Computed values

Al5GaN6 [P31m], neutral Ga-on-Al antisite (site 1 of 2), 36-atom cell by HSE06@PBE -> computed widest gap near the Fermi level 5.029 eV, computed gap between filled and empty levels 5.029 eV
α-quartz-type beryllium difluoride by PBE0@PBE -> computed widest gap near the Fermi level 11.72 eV, computed gap between filled and empty levels 11.72 eV
orthorhombic chromium(III) tantalate (CrTaO₄) [#65], neutral Ta_{Cr}, 24-atom supercell at -3% (001) epitaxial strain, {001} in tetragonal indexing by HSE03 (remark: doubtful: the moment doesn't fit the electron count, so bands are partly filled on this k-mesh) -> computed widest gap near the Fermi level 1.866 eV, computed gap between filled and empty levels 0.000 eV, net spin moment of the cell 9.999 μB, largest spin moment on one atom 3.017 μB; vs experiment: undoped CrTaO4 (alloy, P42/mnm): band gap 2.82 eV (UV-vis diffuse reflectance)
2H-tungsten(IV) sulfide [#194], Mo_{W}, doped at 1 in 8, biaxially strained by +2.4% in the (0001) plane by optB86b-vdW -> computed widest gap near the Fermi level 0.805 eV, computed gap between filled and empty levels 0.805 eV; vs experiment: undoped WS2 (P63/mmc): band gap 1.35 eV (indirect)